CaY$_2$ZrO$_6$ [R3], Lu-on-Y substitution (site 2 of 2), substituted fraction x = 1/8
functional: r²SCAN
calculated largest eigenvalue gap in the neighborhood of the Fermi level: 5.151 eV
calculated energy gap between occupied and unoccupied states: 5.151 eV

Y$_6$As$_2$SbBi$_3$ [P$\bar{1}$], neutral Y monovacancy (next to 3 As and 3 Bi), periodic cell with 36 atoms
functional: DFT-LDA
density of states N(E) averaged over approximately E$_F$ ± 0.4 eV: 0.300 states/eV per atom

NbWMo2Se8 [Imm2], neutral Se vacancy (site 2 of 4), 24-atom cell, from the pure elements
functional: optB88-vdW
remark: doubtful: it includes the strain energy of another functional's geometry
energy of formation: 3.0 eV

Cu2CdGeSTe3 [Cm], (010) surface, 4.2 Å film
functional: PET-MAD-S 1.6 (machine-learned potential)
E$_{surf}$: 0.4 J/m2

SrIn$_2$N$_2$ [P6$_3$/mmc], neutral Sr monovacancy, periodic cell with 40 atoms
functional: r²SCAN+D3(BJ)
remark: doubtful: the moment doesn't fit the electron count, so bands are partly filled on this k-mesh
total spin moment per cell: 1.125 Bohr magnetons
largest local magnetic moment (spin contribution): 0.090 Bohr magnetons

CaSc$_2$O$_4$ [Cmcm], Cd-on-Ca substitution, substituted fraction x = 1/6
functional: GGA-PBEsol
energy of substitution: 4.3 eV

ordered Sc$_{0.25}$In$_{0.5}$Ga$_{0.25}$N [Cm]
functional: r²SCAN
unit-cell edge length a: 10.55 Å
lattice constant b: 3.205 Å
lattice constant c: 5.542 Å
crystallographic density D$_x$: 7.198 g cm⁻³
mean NN distance: 2.203 Å
β angle of the conventional unit cell: 99.83 degrees

Zr$_3$MoSi$_2$ [Pmc2$_1$], neutral Zr monovacancy (site 3 of 3), periodic cell with 24 atoms
functional: r²SCAN+SOC
density of states N(E) averaged over approximately E$_F$ ± 0.4 eV: 0.743 states/eV per atom

Sr$_2$Hf$_3$S$_8$ [C2/m]
functional: HSE
calculated largest eigenvalue gap in the neighborhood of the Fermi level: 2.636 eV
calculated energy gap between occupied and unoccupied states: 2.636 eV

Ir$_4$Ni [I4/m], (100) surface plane, slab thickness = 8.9 Å
functional: vdW-DF3-opt2
density of states N(E) averaged over approximately E$_F$ ± 0.2 eV: 1.312 states/eV per atom

SrRhO$_6$I [P312]
functional: GGA-PBEsol
hole effective mass (harmonic mean over directions): 2.671 m_e
G$_{Hill}$: 45.86 GPa
E$_{VRH}$: 119.6 GPa
single-crystal elastic constant C11: 216.4 GPa
single-crystal elastic constant C12: 111.5 GPa

La$_2$Pd$_3$Zn$_6$ [P$\bar{6}$2m], (10$\bar{1}$0) surface plane, slab thickness = 19.8 Å
functional: HSE
WF: 3.5 eV

YScO3 [Imma], Ba substituting for Y, 25% Ba
functional: LAK
calculated largest eigenvalue gap in the neighborhood of the Fermi level: 4.214 eV
calculated energy gap between occupied and unoccupied states: 0.116 eV
measured: YScO3 (phase not stated): band gap = 5.8 eV (film, co-sputtered on Ge)

CsScS$_2$ [P6$_3$/mmc]
functional: PET-OMAD-S (machine-learned potential)
ΔH$_f$: -1.8 eV per atom

ordered In$_{0.8}$Al$_{0.2}$As$_{0.6}$Sb$_{0.4}$ [R3m], Bi-on-Sb substitution (next to 4 In), substituted fraction x = 1/8
functional: r²SCAN
unit-cell edge length a: 4.389 Å
lattice constant c: 54.09 Å
average distance from the impurity site to the 4 nearest atoms: 2.833 Å
change in average atomic volume: 0.464 %

Ba2Pt3PdZn4 [P-4m2], neutral Zn-on-Pt antisite (4-fold site), 30-atom cell, from the pure elements
functional: r²SCAN+D3(BJ)-ATM
energy of formation: 1.4 eV

YBr$_3$ [R$\bar{3}$], two-dimensional structure, 4 monolayers
functional: PET-MAD-S 1.6+D3(BJ) (machine-learned potential)
cleaving energy: 0.2 J/m2

BiSbSSeTe [Pm]
functional: HSE06+D3
calculated energy band gap: 0.6 eV

ordered Ba$_{0.5}$Sr$_{0.5}$Bi$_2$O$_6$ [C2/m]
functional: SevenNet-l3i5 (machine-learned potential)
v$_t$ (polycrystal): 2.079 km/s
elastic-constant Debye temperature T$_D$: 266.5 K

Hf4Cr2CN5 [P-3m1], neutral C vacancy, 48-atom cell
functional: HSE12s
total spin moment per cell: 22.23 Bohr magnetons
largest local magnetic moment (spin contribution): 2.724 Bohr magnetons

In5Ga3N8 [Pm]
functional: DD-r²SCANH
calculated largest eigenvalue gap in the neighborhood of the Fermi level: 1.444 eV
calculated energy gap between occupied and unoccupied states: 1.444 eV

LaY$_4$Al$_2$ [R$\bar{3}$m], (10$\bar{1}$1) surface plane, slab thickness = 9.0 Å
functional: HISS
density of states N(E) averaged over approximately E$_F$ ± 0.2 eV: 0.853 states/eV per atom

ScTiAg$_4$ [P4/mmm], Pt-on-Ag substitution (next to 5 Ag, 4 Sc and 1 Ti), substituted fraction x = 1/16
functional: MS0
density of states N(E) averaged over approximately E$_F$ ± 0.4 eV: 0.400 states/eV per atom
DOS spin polarization near E$_F$: 9.23 %
total spin moment per cell: 3.365 Bohr magnetons
largest local magnetic moment (spin contribution): 0.725 Bohr magnetons

Ba$_2$Sr$_6$Ca [C2/m], (100) surface plane, slab thickness = 12.5 Å
functional: HSE
remark: doubtful: it includes the strain energy of another functional's geometry
E$_{surf}$: 0.4 J/m2

chalcopyrite AgAlS$_2$ [I$\bar{4}$2d], W-on-Ag substitution, substituted fraction x = 1/8
functional: GGA-PBEsol
calculated largest eigenvalue gap in the neighborhood of the Fermi level: 0.591 eV
calculated energy gap between occupied and unoccupied states: 0.000 eV
measured: undoped AgAlS2 (I-42d): band gap = 3.19 eV (single crystal, 300 K, thermoreflectance)

Li$_4$Nb$_4$SO$_7$ [Cm]
functional: r²SCAN
crystallographic density D$_x$: 5.435 g cm⁻³
mean NN distance: 2.101 Å
unit-cell edge length a: 22.42 Å
lattice constant b: 2.960 Å
lattice constant c: 5.115 Å
β angle of the conventional unit cell: 102.0 degrees

ordered Ba$_{0.5}$Sr$_{2.5}$InGaSn$_2$ [C2]
functional: r²SCAN
crystallographic density D$_x$: 5.047 g cm⁻³
mean NN distance: 3.015 Å
unit-cell edge length a: 6.790 Å
lattice constant b: 20.34 Å
lattice constant c: 6.789 Å
β angle of the conventional unit cell: 95.07 degrees

LaCu$_4$AsP$_2$ [P4/nmm], neutral As monovacancy, 32-atom cell, μ$_i$ = μ$_i$(pure element)
functional: SOGGA
remark: doubtful: it includes the strain energy of another functional's geometry
energy of formation: 2.4 eV

Ti$_3$RhCo$_2$Ir$_6$ [P2/m]
functional: r²SCAN
remark: doubtful: two programs disagree under PBEsol
unit-cell edge length a: 5.345 Å
lattice constant c: 8.381 Å

ordered Mg$_{0.25}$Cd$_{0.5}$Zn$_{0.25}$S [R3m], (11$\bar{2}$0) surface plane, slab thickness = 6.0 Å
functional: HISS
VBM depth below vacuum: 7.0 eV

cinnabar-type CdTe, Al-on-Cd substitution, substituted fraction x = 1/12
functional: r²SCAN+D3(BJ)
remark: doubtful
energy of substitution: 1.1 eV

stannite Cu$_2$ZnGeTe$_4$, As-on-Zn substitution, substituted fraction x = 1/4
functional: GGA-PBEsol
calculated energy gap between occupied and unoccupied states: 0.000 eV